According to r2SCAN+rVV10, the Ag-Au-Sn compound Ag3Au3Sn2 in P-6m2, no. 187 has a calculated energy band gap of 0.00 eV. According to rev-vdW-DF2, SnBi2Te4 in I-4m2 (+1% uniaxial strain along [001], other dimensions held) has a calculated energy band gap of 0.00 eV. At the PBE+D3(BJ) level, CdZn3S2Te2 in Amm2, no. 38 (Ima2 order) shows a calculated energy band gap of 0.54 eV. At the PBE level, platinum palladium selenide (PtPdSe4) in P2/m, no. 10 shows a calculated energy band gap of 0.00 eV. At the HSE06 level, TiGe3O8 in Pmmm, no. 47 (on the lattice of SnGe3O8) shows a calculated energy band gap of 2.45 eV. At the LDA level, Hf2ZrNbS8 in P-4m2 shows a calculated energy band gap of 0.00 eV. According to revPBE, Cs2PbSnI6 in P4/mmm has a calculated energy band gap of 0.87 eV. Experimentally, Cs2PbSnI6 (alloy, Pnma) has a band gap of 1.35 eV (film, optical absorption onset). At the LAK level, ordered In0.5Al0.5N in Cm, no. 8 shows a calculated energy band gap of 1.92 eV. Experiment gives In0.5Al0.5N (alloy, wurtzite, P63mc) an optical gap of 2.56 eV (film, sputtered on sapphire, degenerate n-type 10^20-10^21 cm-3, Burstein-Moss shifted). According to TPSS, WMoS2Se2 in P3m1, no. 156 has a calculated energy band gap of 0.63 eV. Experiment gives WMoS2Se2 (alloy, P63/mmc) an optical gap of 1.74 eV (nanostructure, UV-Vis absorbance). According to PBEsol, lithium bismuth sulfide (LiBiS2) in Amm2, no. 38 has a calculated energy band gap of 0.58 eV. According to GW (G0W0 from PBE), KLiHI in P4mm, no. 99 (-1.5% biaxial strain in the (100) plane) has a calculated energy band gap of 5.71 eV. According to r2SCAN, the Pd-Co compound PdCo7 in Fmmm, no. 69 has a calculated energy band gap of 0.00 eV. According to HSE06@PBE, InAlAsP in Pmn2_1, no. 31 has a calculated energy band gap of 2.02 eV. According to HSE06, a sheet of W3S4Se2 (+4.5% biaxial strain in its plane) has a calculated energy band gap of 1.44 eV. According to GW (G0W0 from PBEsol), anatase-type ZrO2 has a calculated energy band gap of 5.66 eV. Experiment gives ZrO2 (P21/c) a band gap of 5.5 eV. According to PBE, vanadium oxide (V2O5) in I4/mmm, no. 139 (at 4 GPa) has a calculated energy band gap of 0.00 eV. Measurements on V2O5 (orthorhombic layered (Pmmn)) at ambient pressure find an optical gap of 2.3 eV (single crystal, 300 K, transmission EELS). At the optB88-vdW level, tungsten rhenium selenide (WReSe4) in P2_1/m, no. 11 (at 4 GPa) shows a calculated energy band gap of 0.00 eV. According to PBEsol, orthorhombic CaTiO3 in Pnma (-1% uniaxial strain along [001]) has a calculated energy band gap of 2.46 eV. As measured, unstrained CaTiO3 (orthorhombic, Pnma) has a band gap of 3.6 eV. According to PBEsol, TaVN2 in P-6 (-0.75% uniaxial strain along [1-100]) has a calculated energy band gap of 0.00 eV. At the SCAN level, Al3P2As in P3m1, no. 156 (+4.5% shear strain between [1-100] and [11-20]) shows a calculated energy band gap of 1.33 eV. According to HSE06, barium lead hafnium oxide (BaPbHf2O6) in Amm2, no. 38 has a calculated energy band gap of 5.08 eV. According to PBEsol, the Pt-Au-Zn compound Pt6Au5Zn in P-6m2, no. 187 (-0.8% biaxial strain in the (10-10) plane) has a calculated energy band gap of 0.00 eV. At the HSE06@PBE level, NaNO2 in Imm2 (+0.8% uniaxial strain along [010]) shows a calculated energy band gap of 4.43 eV. Experiment gives unstrained NaNO2 (Imm2) an optical gap of 3.22 eV (77 K, optical absorption onset). At the PBE level, the Pt-Pb compound PtPb4 in P4/nbm, no. 125 shows a calculated energy band gap of 0.00 eV. Experiment gives it a band gap of 0 eV (a metal, no gap).